DFT results

copper monoxide [P42/mmc, #131], Ti_{Cu}, substitution level 1/16 by PBEsol (remark: doubtful) => substitution energy -4.05 eV
(11-20) ordered Cd0.8Hg0.2S0.4Se0.6 surface [R3m, #160], thickness t = 6.4 Å by HSE06 => electron affinity 3.95 eV
platinum(IV) selenide [C2/m, #12] by HSE06+D3 => atomic volume 21.7 Å³/atom; vs measured: PtSe2 (P-3m1): volume = 20.18 Å³/atom (diffraction)
Cr3Si-type trimolybdenum silicide, Pb_{Si}, substitution level 1/8 by PBEsol => density of electronic states g(E) within roughly 0.4 eV on either side of the Fermi level 0.499 states/eV per atom
Hf3PdNiAuAl3 [P3], neutral Hf vacancy, 27-atom cell, from the pure elements by r2SCAN => energy of formation 3.00 eV
2H-barium nickel trioxide [P63/mmc, #194] by PBEsol => ΔH_f -1.78 eV per atom
RhPt3 [Pm-3m, #221] by HSE06 (remark: doubtful: it includes the strain energy of another functional's geometry) => ΔH_f 0.00 eV per atom
SrAu3Sn2 [C2/m], (110) surface, 9.2 Å film by HISS => computed E_gap 0.00 eV
Sn4PtS9Se [Cm, #8] by MACE-MPA-0+D3(BJ) (machine-learned potential) => bulk modulus B 45 GPa
ordered GaP0.625As0.375 [R3m, #160], neutral Ga_{P} (site 2 of 5), 48-atom supercell by r2SCAN (remark: doubtful: the moment doesn't fit the electron count, so bands are partly filled on this k-mesh) => total spin magnetic moment of the cell 1 μ_B, largest single-site spin moment (m_max) 0.139 μ_B
(1 1 0) MnCu3Al4 surface [P4/mmm, #123], thickness t = 10.3 Å by HSE06 => magnetization M 0.43 Bohr magnetons per atom
(1 0 0) CoCu5Al surface [I4mm, #107], thickness t = 5.2 Å by PBEsol (remark: doubtful: the cells may differ in a second way, such as a distortion that only some of them made, so their differences needn't come from the stated change) => magnetization M 0.22 Bohr magnetons per atom
Ta5Te2, atomically thin sheet by r²SCAN+SOC => density of electronic states g(E) within roughly 0.4 eV on either side of the Fermi level 0.641 states/eV per atom
(0 1 0) RaMg2S3 surface [Immm, #71], thickness t = 5.2 Å by HLE16 => VBM depth below vacuum 6.35 eV
BaFe2F8 [C2, #5] by r2SCAN => largest single-site spin moment (m_max) 4.105 μ_B
(1 1 0) Ru2NiCu surface [P4/mmm, #123], thickness t = 5.4 Å by SevenNet-l3i5 (machine-learned potential) => surface energy 2.19 J m⁻²
H3Sn2PCO3Cl2 [P-1, #2], Si_{P}, substitution level 1/4 by optB88-vdW (remark: doubtful: it includes the strain energy of another functional's geometry) => substitution energy 0.82 eV
ordered SnS1.5Te0.5, N_{S} (site 2 of 3) in a sheet, substitution level 1/18 by r2SCAN (remark: doubtful) => work function 5.80 eV
(0 0 1) CuGaOS surface [P21/c, #14], thickness t = 8.8 Å by HLE16 => computed lowest direct bandgap 2.197 eV
TaW6Mo [P4/mmm], neutral W-on-Mo antisite, 32-atom cell by HSE06 => density of electronic states g(E) within roughly 0.4 eV on either side of the Fermi level 0.301 states/eV per atom
Hf3Zr3NiSb2 [P31m, #157], neutral V_{Sb}, 27-atom supercell by r2SCAN => average outward breathing displacement of the defect's nearest neighbours -0.024 Å, largest displacement magnitude among host-lattice atoms 0.081 Å
VRu3Si2 [P4/mmm, #123] by OFR2 => density of electronic states g(E) within roughly 0.2 eV on either side of the Fermi level 0.475 states/eV per atom, electron spin polarization in an energy window around E_F 16.63 %
(0 0 1) Ta2MoGe2Si4 surface [C2, #5], thickness t = 13.2 Å by r²SCAN+SOC => work function 4.17 eV
PtCoO2 [R-3m], Lu substituting for Pt, 1 in 7 by PBEsol => substitution energy -3.77 eV